## Cu2PSe4F (P-42m)
r2SCAN+rVV10 results
formation energy: -0.53 eV per atom

## CoAs2 (Pa-3)
DFT-r2SCAN results
volume: 15.6 Å³ per atom
experimental value: CoAs2 (P21/c): volume = 15.42 Å³/atom (diffraction)

## Ir2Sc6B (P-62m)
DFT-r2SCAN results
calculated band gap: 0.00 eV

## Be4CaCN2 (P4/mmm)
DFT-HSE06 results
calculated band gap: 2.21 eV

## AlMn2YGe (I4mm)
DFT-r2SCAN results
volume: 18.4 Å³ per atom

## ScZnO (R-3m)
DFT-r2SCAN results
calculated band gap: 0.00 eV

## BeCo6Si12 (Cm)
DFT-r2SCAN results
shear modulus: 81 GPa
Young's modulus: 212 GPa

## Sn4Zn3Cu4Cr5V4Mg4 (C2/m)
DFT-r2SCAN results
net magnetic moment: 0.00 μB per atom

## Ru2NaRb2FrO8 (P-3m1)
DFT-r2SCAN results
net magnetic moment: 0.00 μB per atom

## V6InSn (P4/mmm), double counting: fixed, bands: pbesol, kelvin: 600
PBEsol+DMFT at 600 K with a fixed double counting, paramagnetic results
paramagnet's gap by DMFT: 0.0 eV
mass enhancement by DMFT: 1.73
electronic heat capacity coefficient γ by DMFT, per formula unit: 56.1 mJ/(mol K²)
paramagnet's largest lasting local moment along one axis by DMFT: 0.80 μB
largest instantaneous local moment along one axis by DMFT: 2.14 μB

## ordered Zr2.5Ti0.5N (P2/m)
DFT-r2SCAN results
net magnetic moment: 0.00 μB per atom

## AlAgS2 (P3m1)
G₀W₀@r2SCAN (with r2SCAN's spin-orbit coupling added) results
calculated least direct gap by G0W0 with spin-orbit coupling: 3.14 eV
calculated excess of the least direct gap over the band gap by G0W0 with spin-orbit coupling: 0.07 eV

## WBi2Te5 (P-1)
r2SCAN+rVV10 results
volume: 33.6 Å³ per atom

## Rh2GaFe3O9 (P6_3/mcm)
r2SCAN+U results
energy above competing phases: 65 meV/atom

## Ti2MgTe4 (Fd-3m), double counting: fixed, bands: pbesol, kelvin: 600
PBEsol+DMFT at 600 K with a fixed double counting, paramagnetic results
paramagnet's gap by DMFT: 0.0 eV
mass enhancement by DMFT: 2.74
electronic heat capacity coefficient γ by DMFT, per formula unit: 87.6 mJ/(mol K²)
paramagnet's largest lasting local moment along one axis by DMFT: 0.94 μB
largest instantaneous local moment along one axis by DMFT: 1.64 μB

## FeCsTe2 (I-4m2)
r2SCAN+rVV10 results
bulk modulus: 28 GPa

## In3MnTi4 (P4/mmm)
DFT-r2SCAN results
volume: 18.6 Å³ per atom

## VMnMg2O4 (P2/m)
r2SCAN+U results
shear modulus: 107 GPa
Young's modulus: 265 GPa

## Zn11Pd (P6_3/mmc)
DFT-r2SCAN results
formation energy: -0.14 eV per atom

## Pd2La2S5 (Cmcm)
r2SCAN+rVV10 results
volume: 22.2 Å³ per atom

## OsTe2 (Pnnm)
DFT-r2SCAN results
net magnetic moment: 0.00 μB per atom

## ScBiSe3 (P2_1/m)
r2SCAN+rVV10 results
net magnetic moment: 0.00 μB per atom

## NbF (C2/m)
DFT-r2SCAN results
density: 5.46 g/cm³
energy above competing phases: 72 meV/atom
cohesive energy: 5.70 eV/atom
states at Fermi level: 0.43 per eV per atom

## ZnRhTa2 (P4/nmm)
DFT-r2SCAN results
density: 13.91 g/cm³
energy above competing phases: 35 meV/atom
cohesive energy: 6.06 eV/atom
states at Fermi level: 0.58 per eV per atom

## Co2V3Si (Fd-3m)
DFT-r2SCAN results
formation energy: -0.30 eV per atom

## Hf3In2Ga (Cmmm)
DFT-r2SCAN results
net magnetic moment: 0.00 μB per atom

## U3N5 (Fdd2)
DFT-r2SCAN results
density: 11.46 g/cm³
energy above competing phases: 26 meV/atom
cohesive energy: 6.68 eV/atom

## SrAu5Al2As (P21/m)
DFT-r2SCAN results
density: 11.09 g/cm³
energy above competing phases: 44 meV/atom
cohesive energy: 3.74 eV/atom
states at Fermi level: 0.21 per eV per atom

## Ni5O4(AsO4)2 (C2)
r2SCAN+U results
shear modulus: 61 GPa
Young's modulus: 155 GPa

## NiCdMg3Ca2S7 (R3m)
DFT-HSE06 results
formation energy: -1.50 eV per atom

## V3LaO6 (P4_2/n)
r2SCAN+U results
largest atomic moment: 1.64 μB
magnetisation: 0.62 T
lead of parallel spins over the best other order: 12.9 meV per magnetic atom

## CN2S2Cl2 (P2_1/m)
r2SCAN+D4 results
volume: 18.9 Å³ per atom